Q: What does DFT-LDA give for Ge3C (P3m1) (at 8 GPa)?
A: The computed band gap is 0.00 eV.

Task: estimate the DFT (PBEsol) result for rhombohedral ZrW3TiC5 (R3m) (-2.4% biaxial strain in the (0001) plane).
Answer: εzz (z normal to the (0001) plane) 2.534 %

Q: What does DFT (PBEsol) give for monoclinic Sc3In2AlN6 (C2/m)?
A: The E_f is -1.15 eV atom⁻¹.

Q: What does DFT (PBEsol) give for thenardite (Na2SO4) (Fddd) (-1.5% biaxial strain in the (001) plane)?
A: The strain energy is 1.843 meV per atom and the average in-plane normal stress (+ tensile, − compressive) is -1.481 GPa.

Task: estimate the rev-vdW-DF2 result for monoclinic ordered Sn0.5Ge0.5Se0.5Te0.5 (Pm).
Answer: computed band gap 0.43 eV

Q: What does DFT (PBE) give for monoclinic InCu7O4 (C2/m) (+1.2% biaxial strain in the (001) plane)?
A: The maximum distance from O to its first-shell neighbors is 1.891 Å.

Task: estimate the DFT (PBE) result for cubic CoAg (Pm-3m).
Answer: N(E) within ~0.2 eV of EF 1.285 states/eV per atom, average electron speed at the Fermi level 2.981 10⁵ m/s, spin polarisation near the Fermi level -74.46 %, highest spin moment of any atom 1.745 Bohr magnetons and relative energy vs. the Cmmm polymorph 66.61 meV per atom

Task: estimate the DFT (PBE) result for tetragonal CoPdSi2 (P4mm).
Answer: average electron speed at the Fermi level 3.613 10⁵ m/s

Task: estimate the r2SCAN meta-GGA result for trigonal In6PAs5 (P3m1) (+1.2% biaxial strain in the (0001) plane).
Answer: εzz (z normal to the (0001) plane) -0.712 %

Task: estimate the r2SCAN meta-GGA result for MgZnO2 (P3m1) (at 15 GPa).
Answer: frequency of the lowest Γ-point optical mode (negative values denote imaginary frequencies) 139.1 cm-1, relative permittivity εr (electronic contribution, averaged over directions) 3.382 and long-wavelength index of refraction (isotropic average) 1.839

Q: What does DFT (PBEsol) give for Ga5PAs4 (R3m)?
A: The direction-averaged hole mass mh (harmonic mean) is 0.097 m₀.

Q: What does DFT-LDA give for rhombohedral SnCdSSe (R3m) (remark: without LO-TO splitting)?
A: The highest Γ-point phonon frequency is 195 cm-1.

Q: What does SevenNet-l3i5 (machine-learned potential) give for tetragonal Ni9Pt2Pd (P4/mmm)?
A: The volume is 12.2 Å3/atom.

Task: estimate the DFT (PBEsol) result for tetragonal CePd2Ga2 (P4/nmm) (-1.5% biaxial strain in the (110) plane) (remark: doubtful: the average over energy may be far from the value at the Fermi level itself, and can even change the other way).
Answer: N(E) within ~0.2 eV of EF 1.597 states/eV per atom

Q: What does HSE06 hybrid DFT give for half-Heusler TaFeSb?
A: The computed band gap is 1.61 eV.
Measurements on it find a band gap of 0.53 eV (room-temperature FTIR reflectance).

Task: estimate the MACE-MPA-0 (machine-learned potential) result for trigonal Co3Ni4Cu (P3m1).
Answer: frequency of the lowest Γ-point optical mode (negative values denote imaginary frequencies) 51.48 cm-1

Task: estimate the SevenNet-0 (machine-learned potential) result for tetragonal K2BiNbO6 (P4/mmm) (remark: without LO-TO splitting).
Answer: highest Γ-point phonon frequency 616 cm-1

Q: What does DFT (PBEsol) give for orthorhombic ordered PtGe0.5Si0.5 (Pmn21) (-1.5% uniaxial strain along [010])?
A: The unit-cell edge length a is 3.659 Å, the lattice parameter b is 5.620 Å, the unit-cell parameter c is 6.017 Å, the mass per unit volume is 13.18 g/cc, the mean nearest-neighbour (NN) spacing is 2.450 Å and the shortest Ge–neighbor distance in the first coordination shell is 2.485 Å.

Q: What does HSE06@PBE give for tetragonal ordered Hf0.5Zr0.5SiO4 (I-4m2) (+2.4% uniaxial strain along [100], other dimensions held)?
A: The computed lowest direct bandgap is 7.055 eV.

Q: What does r2SCAN meta-GGA give for hexagonal ordered Na0.5Li0.5Te (P63/mmc)?
A: The computed band gap is 0.35 eV.

Task: estimate the PBE+D3(BJ) result for monoclinic NbW3S2Se6 (Cm) (+1.6% biaxial strain in the (001) plane, other dimensions held).
Answer: strain energy 4.273 meV per atom and average in-plane normal stress (+ tensile, − compressive) 2.091 GPa

Q: What does DFT (PBEsol) give for rhombohedral ordered Cd0.25Zn0.75S0.5Se0.5 (R3m)?
A: The elastic-constant Debye temperature TD is 271.5 K.

Task: estimate the r2SCAN+rVV10 result for hexagonal TaMoP2Cl2 (P-6m2).
Answer: N(E) within ~0.2 eV of EF 0.627 states/eV per atom

Q: What does MACE-MPA-0 (machine-learned potential) give for rhombohedral ReRu (R-3m)?
A: The E_f is 0.05 eV atom⁻¹.

Task: estimate the r2SCAN meta-GGA result for trigonal Rb2PtC2 (P-3m1) (on the lattice of Cs2PtC2).
Answer: mean nearest-neighbour (NN) spacing 2.235 Å and avg. NN distance at the Rb site (9 neighbors) 3.556 Å

Task: estimate the r2SCAN meta-GGA result for rhombohedral In6WO12 (R-3) (+1% uniaxial strain along [1-100]).
Answer: strain energy 0.546 meV per atom and uniaxial stress (tension positive) 1.588 GPa

Q: What does SevenNet-l3i5 (machine-learned potential) give for rhombohedral NaCuNb2O6 (R3)?
A: The modulus of rigidity (Hill average) is 35.39 GPa, the Hill-averaged Young's modulus is 97.49 GPa, the elastic tensor component C11 is 200.8 GPa, the elastic tensor component C12 is 125.6 GPa, the elastic tensor component C13 is 92.64 GPa and the elastic tensor component C33 is 177.6 GPa.

Q: What does PBE+D3(BJ) give for trigonal ordered Na0.5Li0.5S (P3m1) (-0.75% biaxial strain in the (0001) plane)?
A: The computed band gap is 1.17 eV.

Q: What does RPBE give for cubic CsO4Cl (F-43m) (remark: without LO-TO splitting)?
A: The highest Γ-point phonon frequency is 1025 cm-1.

Q: What does GFN1-xTB (tight binding) give for hexagonal TiMoS4 (P-6m2) (+1.5% shear strain between [11-20] and [1-100])?
A: The strain energy is 0.546 meV per atom and the shear stress τ is 0.670 GPa.

Task: estimate the MACE-MPA-0 (machine-learned potential) result for rhombohedral TaNb3CP3 (R3m).
Answer: elastic tensor component C44 49.65 GPa

Task: estimate the DFT (PBEsol) result for 4H-SiC (P63mc) (+0.8% biaxial strain in the (0001) plane).
Answer: volume 10.5 Å3/atom
In experiments on unstrained SiC (R3m), the volume is 10.33 Å³/atom (diffraction).